compound; symmetry; system; theory; remark; result; measured
ZrTa2TiO8; No. 10; pressure: 7.5 GPa; HSE06; -; maximum spin magnetic moment on a single atom 0.899 μB; -
TiAg6Al5; Cmmm; +0.5% biaxial strain in the (001) plane; r2SCAN; -; "lattice parameter a 4.083 angstrom; length of lattice vector b 12.32 angstrom; unit cell dimension c 7.868 angstrom; theoretical density 6.965 g/cm^3; average nearest-neighbor distance 2.786 angstrom; shortest Al–neighbor distance in the first coordination shell 2.738 angstrom"; -
Mg2Hf2SnO8; No. 12; -; PBEsol; -; E_form -2.84 eV per atom; -
Ag4In2Sn; R-3m; -; r2SCAN; doubtful: it includes the strain energy of another functional's geometry; E_form 0.07 eV per atom; -
K2Mn2STeSe; No. 8; -; MACE-MPA-0 (machine-learned potential); -; frequency of the lowest Γ-point optical mode (negative values denote imaginary frequencies) 39.21 cm^-1; -
CoRh2Se4; No. 12; -; HSE06; -; maximum spin magnetic moment on a single atom 2.470 μB; -
MnPtCu2; No. 123; pressure: 7.5 GPa; LDA; -; volume per atom 12.0 Å³ per atom; -
CuMn2InTe4; No. 121; -; PBEsol; -; E_form -0.09 eV per atom; -
C8H8O2Te2; No. 2; pressure: 6 GPa; r2SCAN+D3(BJ); -; volume per atom 9.1 Å³ per atom; -
SnTiSe4; No. 5; -; r2SCAN+D3(BJ); -; volume per atom 24.3 Å³ per atom; -
Co2Pt2Ni7; C2/m; -; r2SCAN; doubtful: it includes the strain energy of another functional's geometry; E_form -0.04 eV per atom; -
Hf3PtS2Se6; No. 10; uniaxially strained by +0.5% along [010]; r2SCAN+D3(BJ); -; volume per atom 23.7 Å³ per atom; -
NiCu5; No. 10; -; PBEsol; -; DOS near EF (about ±0.2 eV) 0.429 states/eV per atom; -
AuTlI4; No. 12; pressure: 2 GPa; PBEsol; -; calculated VBM–CBM gap 0.00 eV; -
Mn3Pt; P-4m2; +4.5% biaxial strain in the (100) plane, other dimensions held; PBEsol; -; "DOS near EF (about ±0.4 eV) 0.955 states/eV per atom; maximum spin magnetic moment on a single atom 3.143 μB; strain energy per atom 31.13 meV per atom; direction-averaged in-plane stress σip (positive for tension) 8.906 GPa"; unstrained Mn3Pt (phase not stated): ordered moment 3 μB (for Mn, 77 K, atomically ordered)
TiAl3-type VPt3; -; moments aligned ferromagnetically; LDA; doubtful: it includes the strain energy of another functional's geometry; E_form -0.48 eV per atom; VPt3 (I4/mmm): formation enthalpy -110 kJ/mol (direct synthesis calorimetry at 1473 K)